| Crystal | Space group | Case | Method | Remark | Calculated smallest valence-to-conduction band gap at the same k-point [eV] | expt. |
|---|---|---|---|---|---|---|
| W2ScNaO8 | I-4 | - | PBE | - | 3.265 | - |
| InAlP2 | P-4m2 | - | PBEsol+D3 | - | 1.507 | In0.5Al0.5P (zincblende random alloy, F-43m): smallest direct gap = 2.6 eV (film, low-temperature optical absorption) |
| Rb4PCl | P-6m2 | - | r2SCAN | - | 0.794 | - |
| In7P4As3 | Cm | - | PBE0@PBE | - | 1.471 | - |
| Li2CuCl3 | P-3m1 | at 3 GPa | r2SCAN | - | 3.549 | - |
| Bi2Sb2SeTe5 | Cm | uniaxial strain ∥ [010]: +1.5% | HSE06@PBE | - | 0.207 | - |
| wurtzite aluminum phosphide | P63mc | uniaxial strain ∥ [1-100]: +1% | HSE06@PBE | - | 3.043 | unstrained AlP (zincblende, F-43m): smallest direct gap = 3.63 eV (4 K, optical) |
| h-magnesium oxide | - | at 8 gigapascals | GW (G0W0 from PBE) | - | 6.144 | MgO (Fm-3m) at ambient pressure: band gap = 7.8 eV (direct) |
| ordered Si0.5Ge0.4Sn0.1 | R3m | +1.6% isotropic strain within the (0001) plane | GFN1-xTB (tight binding) | doubtful: the gap is so narrow that the bands may be crossed or inverted | 0.059 | - |
| Sn2GeSiO8 | Pm | +3% biaxial strain parallel to (001), zero out-of-plane strain | PBEsol | - | 0.785 | - |
| ordered Mg0.75Zn0.25O | Pmmm | uniaxial strain ∥ [100]: -3% | GW (G0W0 from PBE) | - | 5.738 | - |
| rutile SnO2 | P42/mnm | +2.25% shear strain between [100] and [001] | GW (G0W0 from PBE) | - | 1.730 | SnO2 (P42/mnm): band gap = 3.6 eV (n-type) |
| β-quartz silica | - | +2.4% isotropic strain within the (10-10) plane | r2SCAN | - | 6.265 | unstrained SiO2 (P42/mnm): optical gap = 8.75 eV (single crystal, 290 K, optical absorption threshold) |
| ordered Cd0.5Hg0.5Se | Cm | - | r2SCANh | - | 0.578 | - |
| zinc blende cadmium selenide | - | - | HSE06@PBE | - | 1.330 | band gap = 1.7 eV (sphalerite, 300 K, direct) |
| PtZrS4 | P2/m | -4.5% isotropic strain within the (100) plane | PBE+D3(BJ) | - | 0.574 | - |
| GeSb2SeTe3 | - | two-dimensional crystal, uniaxial ΔL/L_0 = +1.2% along the in-plane direction orthogonal to a shortest lattice vector | PBE0@PBE | - | 1.477 | - |
| fluoroperovskite cesium calcium fluoride | - | +3% isotropic strain within the (001) plane | LDA | - | 6.306 | - |
| GeBiSbSe4 | - | two-dimensional crystal | HSE06 | - | 1.416 | - |
| PbSi5N8 | R-3m | - | r2SCAN+rVV10 | - | 1.398 | - |
| ZrHfBa2O6 | P4/mmm | -0.8% isotropic strain within the (110) plane | PBEsol | - | 3.417 | - |
| Rb2Au2Zr2PN3 | Fmm2 | - | PBEsol | - | 0.557 | - |
| Ge2ZrTiO6 | R3m | - | PBEsol | - | 2.624 | - |
| AsF5 | I4/m | +1.6% biaxial strain in the (001) plane | PBE0@PBE | - | 6.970 | - |